crystal  space group  system  method  heat of formation [eV per atom]  measured
elpasolite K2NaScF6  -  -  r2SCAN+rVV10  -3.61  -
Rh2O3(II)-type Al2O3  -  -  PBEsol  -3.01  Al2O3 (α, R-3c): formation enthalpy = -1675.7 kJ/mol
GdFeCo2B2  Cmmm  -  r2SCAN  -0.30  -
BaSmCo2O6  P4/mmm  -  r2SCAN  -2.19  -
inverse perovskite Sc3InC  -  -  r2SCAN  -0.80  -
Bi2TeO4Br2  Imm2  -  r2SCAN+rVV10  -1.12  -
In2Sn17  P-1  -  r2SCAN+rVV10  0.07  -
HgTaF6  C2/m  -  HSE06  -2.90  -
RbGeBr3  R3c  -  r2SCAN+rVV10  -1.17  -
BaHgSbH  P3m1  -  HSE06  -0.64  -
Na3TiPt2  P4/mmm  -  r2SCAN  -0.46  -
Hg7Sb2OF14  P1  nonmagnetic calculation  r2SCAN  -1.76  -
CaPd2H  I4/mmm  -  r2SCAN  -0.49  -
KAg2P  I4/mmm  -  r2SCAN+rVV10  -0.20  -
LiScS2  R-3m  -  r2SCAN+rVV10  -2.04  -
Co2P  Fm-3m  -  r2SCAN  -0.46  Co2P (anti-PbCl2 type, Pnma): formation enthalpy = -179.9 kJ/mol (from red phosphorus)
TaTeSe  C2/m  -  vdW-DF3-opt2  -0.57  -
HfVRu2  P4/mmm  -  PBE  -0.42  -
NaBiTi2O6  Pm  -  PBEsol  -2.49  -
YTe5  P4/nmm  -  PBE  -0.58  -
LaThN2Br  P3m1  -  r2SCAN  -2.04  -
Ba2ZnBr2Cl4  I4/mmm  -  r2SCAN+rVV10  -2.26  -
YbMg2  P63/mmc  -  r2SCAN  -0.13  formation enthalpy = -41 kJ/mol (by high-temperature drop calorimetry)
TlCrSe2  R-3m  -  r2SCAN  -0.71  -